With Stillinger-Weber (force field), we obtain for ordered Zn0.6Hg0.4Se (R3m) a lowest optical phonon at the zone centre (negative if imaginary) of 31.74 cm⁻¹.
Calculations on MoAu5 (P-62m) with EAM (force field) yield an elastic constant C44 of 21.59 GPa, a Poisson's ratio (Hill average) of 0.416, a longitudinal speed of sound in a polycrystal of 3.346 km/s, a transverse speed of sound in a polycrystal of 1.270 km/s and an elastic Debye temperature of 166.2 K.
Calculations on an ultrathin sheet of indium(II) telluride (cell parameters taken from InSe) with r2SCAN yield an electron affinity of 3.62 eV.
Experiment gives AuSn4 (Aea2) a volume of 24.84 Å³/atom (diffraction). With r2SCAN, we obtain for eta-AuSn4 (Ccce) a volume of 25.5 Å³/atom.
Calculations on C2H6N4Se2 (P2_1/c) with HSE06+D3 yield a volume of 11.5 Å³/atom.
Calculations on C2H9N4O4Sb (Cc) with RS-DDH yield a computed band gap of 6.32 eV.
With r2SCAN, we obtain for Hf2WRu3Si3 (Amm2) a computed band gap of 0.00 eV.
With HSE06, we obtain for BaSrPdAg3Ga4 (I212121) (+4.5% uniaxial strain along [001], other dimensions held) a computed band gap of 0.00 eV.
With r2SCAN, we obtain for RbNaZnSe2 (C2/c) a computed smallest direct gap of 2.447 eV.
In the lab, BaZnO2 (P3121) shows a volume of 17.00 Å³/atom (diffraction). Calculations on barium zinc oxide (P4/nmm) with LDA yield a volume of 14.3 Å³/atom.
Calculations on BiAs3Se6 (P2_1/m) ((001) in-plane biaxial strain of -1.5%) with PBEsol (remark: doubtful: it relaxed to a cell whose proportions differ from the given one's by over 8%) yield a hole mass (harmonic mean over directions) of 0.479 m_e, an energy relative to the unstrained cell of 2.834 meV/atom and a mean in-plane stress, positive in tension of -1.179 GPa.
With r2SCAN, we obtain for Cs3Au2I (C2/c) a formation energy of -0.83 eV/atom.
Calculations on EuSnSeTe (I-4m2) with r2SCAN (remark: doubtful: it includes the strain energy of another functional's geometry) yield a formation energy of -1.21 eV/atom.
With PBEsol, we obtain for Ir5Fe (Pm) (pressure: 4 GPa) a density of 20.79 g/cm³, a mean distance to the nearest neighbour of 2.640 Å and a mean distance from the Fe site to its 12 nearest neighbours of 2.656 Å.
With r2SCAN, we obtain for Cs2KMoBrCl5 (I4mm) a lattice constant a of 7.665 Å, a lattice constant c of 11.11 Å, a density of 3.348 g/cm³ and a mean distance to the nearest neighbour of 2.794 Å.
When GaS (2H hexagonal (beta), P63/mmc) at ambient pressure is measured, a = 3.587, c = 15.504 Å (X-ray diffraction). When GaS (P63/mmc) at ambient pressure is measured, the density is 3.86 g/cm³ (298 K). Calculations on beta-GaS (P63/mmc) (at 4 GPa) with HSE06+D3 yield a lattice constant a of 3.526 Å, a lattice constant c of 14.73 Å, a density of 4.262 g/cm³, a mean distance to the nearest neighbour of 2.301 Å, a shortest distance from S to its first shell of neighbours of 2.301 Å and a longest distance from S to its first shell of neighbours of 2.301 Å.